LAK run on orthorhombic N2OSSb2Th4 (space group C222), on the lattice of Th4N2Bi2SO finished: theoretical band gap Eg = 0.7 eV
PBEsol run on tetragonal GeRh2SiSr2 (space group P4mm), -1% biaxial strain in the (001) plane (remark: doubtful) finished: strain energy = 1.942 meV atom⁻¹
LDA run on In2Ga2AsSb3 (space group P3m1) finished: V/N = 30 Å³/atom
HSE06 run on cubic ScPtCuTl intermetallic (space group F-43m) finished: V/N = 18 Å³/atom
HSE06+BSE run on cubic Rb2AgYF6 (rubidium silver yttrium fluoride) (space group Fm-3m), on the lattice of Rb2KYF6 finished: lowest direct exciton binding energy = 2.893 eV
r2SCAN run on rhombohedral In5N4P (space group R3m), +1% uniaxial strain along [11-20] finished: D(E) averaged from about 0.2 eV below to about 0.2 eV above EF = 0.064 states/eV per atom, strain energy = 0.557 meV atom⁻¹, uniaxial stress (tension positive) = 1.141 GPa
HSE06 run on cubic BaO6SrTiZr (space group F-43m), +4.5% uniaxial strain along [001], other dimensions held finished: theoretical band gap Eg = 3.7 eV
LDA run on Hf6RuTeSe (space group P-6) (remark: doubtful: it includes the strain energy of another functional's geometry) finished: ΔHf = -0.6 eV per atom
PBEsol run on orthorhombic Mg2Au2Ga intermetallic (space group Fdd2) finished: ΔHf = -0.4 eV per atom
r2SCAN run on hexagonal SrO (strontium oxide) (space group P6_3/mmc) finished: density = 5.056 g/cm³, mean nearest-neighbor separation = 2.575 angstrom, lattice constant a = 3.555 angstrom, c-axis lattice parameter = 6.219 angstrom, avg. NN distance at the Sr site (6 neighbors) = 2.575 angstrom [experiment: SrO (cubic, Fm-3m): density = 4.99 g/cm³ (single crystal, 300 K)]
MEAM (force field) run on orthorhombic MnFe3 intermetallic (space group Pmmn) finished: Hill-averaged shear modulus GH = 43.79 GPa, Young's modulus (Voigt–Reuss–Hill average) = 120.0 GPa, Poisson's ratio νH in the Hill approximation = 0.370, polycrystalline longitudinal sound velocity = 5.229 km s⁻¹, isotropic aggregate VS = 2.376 km s⁻¹, θD from elastic constants = 349.2 K
HSE06+D3(BJ) run on monoclinic C3Cl3N3 (space group C2/c) (remark: doubtful) finished: mh* (harmonic average over directions) = 1.828 m_0
HSE12s run on trigonal Ga2SSb2Se5 (space group P-3m1), +1% uniaxial strain along [11-20], other dimensions held finished: D(E) averaged from about 0.2 eV below to about 0.2 eV above EF = 0.106 states/eV per atom
CHGNet 0.3.0+D3(BJ) (machine-learned potential) run on C4H12Br4FeP (space group F-43m) finished: V/N = 14 Å³/atom
MACE-MPA-0 (machine-learned potential) run on rhombohedral Mg2ScPd9 intermetallic (space group R-3m) finished: bulk modulus K = 121 GPa
LDA run on orthorhombic Zr2CrHf2Mn intermetallic (space group Cmcm) finished: theoretical band gap Eg = 0.0 eV
LDA run on cubic CsSrH3 (cesium strontium hydride) (space group Pm-3m) finished: ε(0) = 20
PBEsol+DMFT run on inverse Heusler Mn2CoGe (space group F-43m), +3.6% uniaxial strain along [110] finished: max. long-lived d moment (PM state) = 2.799 Bohr magnetons, instantaneous d-shell moment (maximum over sites) = 3.121 Bohr magnetons
r2SCAN run on triclinic CoP4Rh3Sb4 (space group P1), on the lattice of CoRh3As4P4 finished: electron effective mass m* = 0.78 m_0
PBEsol run on cubic HgSe (mercury selenide) (space group I-43m) finished: V/N = 37 Å³/atom [experiment: HgSe (F-43m): volume = 27.98 Å³/atom (diffraction)]
HSE06@PBE run on BeZnTe2 (space group P-4m2) finished: theoretical direct gap Eg,dir = 2.748 eV
mBEEF run on hexagonal VTe2 (vanadium telluride) (space group P-6m2) (remark: doubtful: it includes the strain energy of another functional's geometry) finished: ΔHf = -0.4 eV per atom
rev-vdW-DF2 run on trigonal Al2SSe2 (space group P-3m1) finished: theoretical direct gap Eg,dir = 1.260 eV
SevenNet-0+D3(BJ) (machine-learned potential) run on trigonal CsZnCoH6 (cesium zinc cobalt hydride) (space group P312) finished: bulk modulus K = 25 GPa